DFT results

compound; space group; experiment; method; volume [Å³ per atom]
Ru8Cu2NiCo3Pt2; I4mm; -; GGA-PBEsol; 12.6
AgAuIn4; I422; -; GGA-PBEsol; 21.7
Zn2Cd3Se3TeS; Cm; -; HSE06; 26.8
RuBaO3; P63mc; RuBaO3 (R-3m): volume 13.78 Å³/atom (diffraction); r²SCAN; 14.5